* trigonal cerium tin oxide Ce2SnO6 [P-3m1]: DFT-PBEsol elastic stiffness constant C33 246.9 GPa, elastic stiffness constant C44 101.6 GPa, VRH Poisson's ratio 0.338, longitudinal wave speed c_L in a polycrystal 6.253 km/s, polycrystalline transverse sound velocity 3.090 km/s, Debye temperature (elastic) 445.4 K
* monoclinic Zr4S3Se4Te [Cm], on the lattice of Mo4S3Se4Te: r²SCAN+D3(BJ) density of states within about 0.4 eV of the Fermi energy 0.484 states/eV per atom
* monoclinic barium lutetium aluminum germanide BaLuAl4Ge4 [P2/m]: DFT-PBE volume 22.8 Å³/atom
* trigonal intermetallic Ag7In3 [P3m1]: LDA (VWN) density of states within about 0.2 eV of the Fermi energy 0.335 states/eV per atom
* orthorhombic perovskite ScYO3, +4.5% biaxial strain in the (001) plane, other dimensions held: BLYP calculated direct band gap 4.198 eV
* Mg3Al2S6 [R3]: SevenNet-l3i5 (machine-learned potential) elastic stiffness constant C44 17.15 GPa, VRH Poisson's ratio 0.290, longitudinal wave speed c_L in a polycrystal 5.545 km/s, polycrystalline transverse sound velocity 3.015 km/s, Debye temperature (elastic) 349.0 K
* cubic Na3SbTe4 [Pm-3m]: PET-OMat-S (machine-learned potential) lowest zone-center optical phonon frequency (negative if imaginary) -41.75 cm^-1
* Sb2Se3, sheet, -2% biaxial strain in its plane: DFT-PBE ⟨d_NN⟩ 2.704 Å, thickness d from the bottommost to the topmost atom 6.100 Å, shortest Sb–X distance (X in the first shell) 2.625 Å, maximum distance from Sb to its first-shell neighbors 3.036 Å
* ZrTi5N6 [C2/m], +2.4% uniaxial strain along [010]: DFT-r2SCAN density of states within about 0.4 eV of the Fermi energy 0.395 states/eV per atom
* GeBi2Sb2Te7 [P-3m1], -3% uniaxial strain along [11-20]: rev-vdW-DF2 average Poisson strain 0.941 %
* tungsten rhenium sulfide WReS4, 2D sheet, +1% uniaxial strain in its plane, at right angles to a shortest lattice vector: DFT-r2SCAN electron work function 4.49 eV
* face-centered cubic Ir: RPBE density of states within about 0.2 eV of the Fermi energy 0.967 states/eV per atom, mean carrier speed at the Fermi energy 7.605 10⁵ m/s
* CaLa2NbO6 [P21/c], on the lattice of CaLa2TiO6: DFT-PBE (remark: doubtful) density of states within about 0.4 eV of the Fermi energy 0.416 states/eV per atom
* Ga4P2SbAs [Cm], -1.2% biaxial strain in the (001) plane: PET-OMAD-S (machine-learned potential) energy relative to the unstrained structure 2.609 meV atom⁻¹, avg. in-plane stress (+ = tension) -1.505 GPa
* rhombohedral intermetallic Ni3Cu3Sn2 [R-3m], at 5 GPa: DFT-PBE density of states within about 0.2 eV of the Fermi energy 0.418 states/eV per atom
* orthorhombic iron telluride FeTe [Cmcm], on the lattice of VTe: DFT-r2SCAN total magnetic moment per atom 0.00 μB/atom
* trigonal Al2GaPAs2 [P3m1], +2% biaxial strain in the (0001) plane, other dimensions held: DFT-PBEsol lowest zone-center optical phonon frequency (negative if imaginary) 62.99 cm^-1
* PbGe3O8 [Cmmm], on the lattice of PbSn3O8: MACE-MPA-0 (machine-learned potential) lowest zone-center optical phonon frequency (negative if imaginary) -142.0 cm^-1
* tetragonal scandium niobium oxide ScNbO4 [P-4m2], at 4 GPa: DFT-PBEsol a 3.464 Å, unit cell dimension c 5.103 Å, ρ_calc 5.473 g/cm³, ⟨d_NN⟩ 2.002 Å, Sc-site bond length averaged over the 4 nearest neighbours 2.037 Å
* orthorhombic lead hafnium niobium oxide Pb2HfNbO6 [Pmm2]: MACE-MPA-0 (machine-learned potential) volume 14.5 Å³/atom
* trigonal Te [P3121], at 3 GPa: PBE+D3(BJ) (remark: without LO-TO splitting) highest phonon wavenumber at q = 0 (without LO–TO splitting) 129 cm^-1; vs expt.: Te (P3221) at ambient pressure: highest zone-centre phonon = 142 cm⁻¹ (Raman)
* orthorhombic CsCNO [Pnma]: MACE-MPA-0 (machine-learned potential) bulk modulus B 14 GPa
* KTaO3 [Pm-3m], -3% uniaxial strain along [111]: HSE06@PBE calculated band-gap energy 3.76 eV; vs expt.: unstrained KTaO3 (Pm-3m): band gap = 3.6 eV (powder, diffuse reflectance absorption spectroscopy)
* erniggliite (Tl2As2SnS6), +0.5% uniaxial strain along [0001]: HSE06@PBE calculated band-gap energy 1.68 eV; vs expt.: unstrained Tl2As2SnS6 (P-3): band gap = 1.68 eV (powder, diffuse reflectance)